DFT results

Compound, Symmetry, System, Method, Mean atomic volume [Å³/atom], measured
hexagonal ReB2, P63/mmc, at 1.5 GPa, r²SCAN, 9.1, ReB2 (P63/mmc) at ambient pressure: volume = 9.08 Å³/atom (diffraction)
C2K2Pt, P-3m1, -, r²SCAN, 23.7, -
TaHfCN, R3m, -, GGA-PBE, 11.4, -
L10 NiPt, P4/mmm, -, EAM (force field), 12.6, -
CdCrF6Na, P-31c, -, PBE+U, 13.8, -
CoNiSi4, R-3m, -1% biaxial strain in the (0001) plane, DFT-LDA, 12.2, -
tetragonal HfO2, -, +2% uniaxial strain along [001], DFT-LDA, 10.7, unstrained HfO2 (P21/c): volume = 11.53 Å³/atom (diffraction)
spinel Al2CdS4, -, -, revPBE, 20.3, Al2CdS4 (I-4): volume = 22.82 Å³/atom (diffraction)
Al2Ti, Cmmm, -, PET-OMAD-S (machine-learned potential), 15.6, volume = 16.09 Å³/atom (diffraction)
Co2Fe2Ni, I4mm, -, PET-OMat-S (machine-learned potential), 11.2, -
GeO6Si2, C222, +2% biaxial strain in the (100) plane, GGA-PBEsol, 14.9, -
MoO6W, P21/m, -, SevenNet-l3i5 (machine-learned potential), 14.6, -